Computed values

orthorhombic NaPtAs (space group Cmcm, #63) was studied in r2SCAN meta-GGA, where its volume equals 19.4 Å³/atom. Within r2SCAN meta-GGA, cubic Sr2FeAsO6 (space group Fm-3m, #225) is found to have a volume of 11.4 Å³/atom. hexagonal Nb3Co3Be2P (space group P-62m, #189) was studied in r2SCAN meta-GGA, where its volume equals 12.2 Å³/atom. tetragonal NiFeSe2 (space group P4/nmm, #129) was studied in r2SCAN meta-GGA, where its volume equals 20.7 Å³/atom. Within r2SCAN meta-GGA, cubic Pt3Bi2Se2 (space group I2_13, #199) is found to have a volume of 22.8 Å³/atom. rhombohedral NpO3 (neptunium trioxide) (space group R-3m, #166) was studied in r2SCAN meta-GGA, where its volume equals 10.1 Å³/atom. hexagonal KMn2RhO6 (space group P6_3/mcm, #193) was studied in r2SCAN meta-GGA, where its volume equals 14.0 Å³/atom. orthorhombic K2NaAlP2 (space group Ibam, #72) was studied in r2SCANh, where its volume equals 25.1 Å³/atom. Within r2SCAN meta-GGA, LuMn6Ge6 (space group P6/mmm) is found to have a volume of 14.3 Å³/atom. In experiments on LuMn6Ge6 (P6/mmm), the volume is 14.62 Å³/atom (diffraction). tetragonal PTeO4F (space group P4/n, #85) was studied in r2SCAN+D4, where its volume equals 13.9 Å³/atom. Within r2SCAN+U, tetragonal NaLaCoO3 (space group P4/mmm, #123) is found to have a volume of 13.8 Å³/atom. HgPd2F6 (space group Pmn21) was studied in r2SCAN meta-GGA, where its volume equals 15.0 Å³/atom. Within DFT (PBE), CsCN (space group R3m) is found to have a volume of 26.9 Å³/atom. tetragonal Ba2YO3Cl (space group P4/nmm, #129) was studied in r2SCAN meta-GGA, where its volume equals 20.5 Å³/atom. Within DFT (PBE), monoclinic Eu2AlTaO6 (space group C2/m, #12) is found to have a volume of 12.0 Å³/atom. Within r2SCAN+rVV10, KCuSe (space group P-6m2) is found to have a volume of 23.6 Å³/atom. In experiments on KCuSe (P63/mmc), the volume is 24.06 Å³/atom (diffraction). Within DFT (PBE), orthorhombic Li2SiS3 (space group Cmc2_1, #36) is found to have a volume of 19.9 Å³/atom. Within PBE+D3, GaSbTe3 (space group R3m) is found to have a volume of 28.6 Å³/atom. Within DFT (PBE), rhombohedral LuOBr (lutetium oxybromide) (space group R-3m, #166) is found to have a volume of 22.4 Å³/atom. Experiment gives LuOBr (P4/nmm) a volume of 19.73 Å³/atom (293 K, diffraction). Zr2Pt2AlSb (space group Pmn21) was studied in r2SCAN+D3, where its volume equals 20.6 Å³/atom. Within r2SCAN meta-GGA, monoclinic K2HgPdF6 (space group P2_1/c, #14) is found to have a volume of 16.2 Å³/atom. Within r2SCAN meta-GGA, rhombohedral CaPb2TeO6 (space group R-3, #148) is found to have a volume of 14.4 Å³/atom. Within r2SCAN meta-GGA, triclinic Pt5Cu4As (space group P-1, #2) is found to have a volume of 13.8 Å³/atom. cubic Tl2HfBr6 (thallium hafnium bromide) (space group Fm-3m, #225) was studied in DFT (PBE), where its volume equals 34.7 Å³/atom.